Calculated properties

| crystal | space group | system | observed | method | remark | result |
|---|---|---|---|---|---|---|
| a free-standing (001) film of 6 cation layers cut from polar orthorhombic (Pca21) HfO2 | - | polar axis c, with 1 × (3 O replaced by 2 N) on each face per 26 Å² cell, faces named by its polarization as cut | - | HSE06 on r2SCAN+rVV10 geometries | not checked against measurements; the film left that phase as it relaxed, and what it became depends on the search; the k-mesh can miss a band edge | ionization potential of the positively poled surface 7.62 eV; ionization potential of the negatively polarized surface 6.18 eV; EA (positive polar face) 3.79 eV; E_vac − E_CBM at the negative polar face 2.35 eV; computed electronic band gap (counting any surface states) 3.8 eV |
| SnCl(OH)2⁻ formation through loss of neutral OH in DEA to gaseous SnCl(OH)3 | - | - | - | B2GP-PLYP-D3(BJ)//ωB97X-D3(BJ) | not checked against measurements | thermochemical threshold E_th(0 K) 0.19 eV |
| asymmetric Σ75 grain boundary (3 -4 0)/(2 -11 10) (52.2°) of Cu (fcc) with H at the interface | - | lowest-energy configuration from the search, coverage 2.09 nm⁻² | - | GGA-PBEsol | not checked against measurements; the solute changed the boundary's structure; may depend on the cell's size | segregation energy per solute, mean, from its most favourable site in bulk Cu (negative if bound) -0.31 eV |
| bare amorphous InGaZnO4 | - | surface In atom (bonded to 4 O, and to N of the adsorbate; 1.0 Å below the adsorbate-free surface's top heavy atom) beside intact adsorbed In(NMe2)3, coverage 0.86 per nm² | - | r2SCAN ΔSCF on r2SCAN+rVV10 geometries | its lab check passed, but had no case like this; one small patch, and a learned potential made the glass; its calibration, in a metal, may not carry over | In 3d5/2 BE (vs. E_vac of the adsorbate-free surface, one-point calibration to experiment) 450.22 eV |
| TiCl + O⁺ + 2e⁻ channel in the electron ionization of gas-phase TiOCl | - | - | - | B2GP-PLYP-D3(BJ)//ωB97X-D3(BJ) | not checked against measurements | thermochemical threshold E_th(0 K) 20.80 eV |
| α-cristobalite SiO2(101) with 4.9 OCH3 per nm² | - | band of the Si-O stretch of O bonded to C and Si (mixed with the motion of the slab's own bonds; O-C stretch of CH3 bonded to O; 8 modes per cell), 1.6 nm² cell | - | GGA-PBEsol | - | average interatomic distance in the bonds that stretch 1.627 Å |
| TaMoN | P4/nmm, #129 | - | a = 3.081, c = 7.8 Å (diffraction) | r²SCAN | the lattice has imaginary phonons at 295 K in one or more functionals | lattice parameter along the a axis 3.0775 Å; lattice parameter c 7.8151 Å |
| a-InGaZnO (In:Ga:Zn = 3:1:1) | - | In atom (neighbours O at 2.09, 2.14, 2.16, 2.19 and 2.25 Å; nearest metal In at 3.24 Å; 4.52 Å from the defect) at an O vacancy (charge +1; the missing O was bonded to 1 In and 3 Zn; nearest metals In at 2.1 Å, Zn at 2.2 Å, Zn at 2.5 Å, Zn at 2.7 Å and Zn at 3.3 Å) | - | HSE06 on r2SCAN geometries | a learned potential made the glass; it may ionize in a larger cell; this form is never the stable one in HSE06 | atomic s spin population ρ_s in the PAW sphere 0.006 electrons; on-site p spin magnetisation within the PAW radius 0.000 electrons; atomic d spin population ρ_d within the PAW radius 0.000 electrons |